Formula  Space group  Functional  Result  expt.
Au5Zn2Al  Pbam, #55  r²SCAN  volume 16.2 Å³/atom  -
Ba2AgPuO6  I4/m, #87  r²SCAN  ab-plane hole mass 1.9 m_0; effective hole mass along the crystallographic c axis 7.1 m_0  -
CeFe9Si4  I4/mcm  r²SCAN  magnetic moment at the Ce site -1.01 Bohr magnetons; magnetic moment at the Si site -0.10 Bohr magnetons  -
MnPt4Cu3  I4/mmm, #139  r²SCAN  electric field gradient V_zz at Mn -1.51 ×10²¹ V/m²; electric field gradient asymmetry η at the manganese nucleus 0.06; magnitude of the Mn quadrupole coupling constant 12.1 MHz; highest-frequency Mn NQR line 3.62 MHz  -
ordered K1.5Na0.5Po  Ibam, #72  r2SCAN+rVV10  avg. Bader charge (K) 0.76 e; avg. Bader charge (Na) 0.80 e; avg. Bader charge (Po) -1.54 e  -
SrLaAuSeS2  Cmcm, #63  r2SCAN+rVV10  electric field gradient V_zz at Sr -3.00 ×10²¹ V/m²; electric field gradient asymmetry η at the strontium nucleus 0.46; magnitude of the Sr quadrupole coupling constant 22.1 MHz; highest-frequency Sr NQR line 3.63 MHz; electric field gradient V_zz at La 3.75 ×10²¹ V/m²; electric field gradient asymmetry η at the lanthanum nucleus 0.51  -
Ag2CdF4  Cmmm, #65  r2SCAN with spin–orbit coupling  hole-band spin splitting 0.00 meV; valence-band spin-splitting strength α_v 0.00 eV Å; spin splitting of the conduction band 0.00 meV; linear spin-splitting coefficient of the conduction band 0.00 eV Å  -
CsH3PO3F  P21/c  r2SCAN+rVV10  volume 13.3 Å³/atom  volume = 13.86 Å³/atom (diffraction)
C4H4CuN3O3  Pnma, #62  r2SCAN+rVV10  avg. Bader charge (Cu) 0.84 e; avg. Bader charge (C) 0.52 e; avg. Bader charge (O) -0.57 e; avg. Bader charge (N) -0.58 e; avg. Bader charge (H) 0.13 e  -
Cs3NdNb2O8  P-3m1, #164  r²SCAN  conduction-band density-of-states effective mass 1.6 m_0; effective density of states at the conduction band edge at 300 K 4.9e+19 cm^-3; splitting between the lowest and second-lowest conduction bands 0.00 eV; m_h* 5.8 m_0; hole density-of-states effective mass 12 m_0; valence band effective density of states N_v at 300 K 1e+21 cm^-3  -
NbMn2Pt9  P4/mmm, #123  r²SCAN  nearest-neighbour Mn–Pt distance 2.74 angstrom; nearest-neighbour Nb–Pt distance 2.77 angstrom; Pt–Pt nearest-neighbor distance 2.77 angstrom  -
Rb2LaAcSe4  P2/m, #10  r2SCAN+rVV10  electric field gradient V_zz at La 4.15 ×10²¹ V/m²; electric field gradient asymmetry η at the lanthanum nucleus 0.16; magnitude of the La quadrupole coupling constant 20.7 MHz; highest-frequency La NQR line 4.42 MHz; electric field gradient V_zz at Ac 11.5 ×10²¹ V/m²; electric field gradient asymmetry η at the actinium nucleus 0.23  -
CdSe  P42/mnm  r2SCAN+rVV10 shifted to the HSE06 gap  ordinary refractive index at 589 nm 2.62; RI at 589 nm (along c) 2.69  CdSe (hexagonal, P63mc): refractive index = 2.452 (single crystal, at 3390 nm, in the basal plane); CdSe (wurtzite, P63mc): refractive index = 2.5 (along c, 298 K, average between LO phonon and gap (n infinity))
Na3CmI6  C2, #5  r2SCAN+rVV10  magnitude of the Cm spin magnetic moment with spin-orbit coupling 6.67 Bohr magnetons; total spin magnetic moment with spin-orbit coupling 6.84 μB per formula unit  -
TiNbIn2  P4/mmm, #123  r²SCAN  spectral reflectance R(λ) at 450 nm 43 %; spectral reflectance R(λ) at 550 nm 47 %; spectral reflectance R(λ) at 633 nm 50 %; spectral reflectance R(λ) at 650 nm 51 %  -
Rb2Nb6VCl18  R-3, #148  r2SCAN+U  K_0 29 GPa  -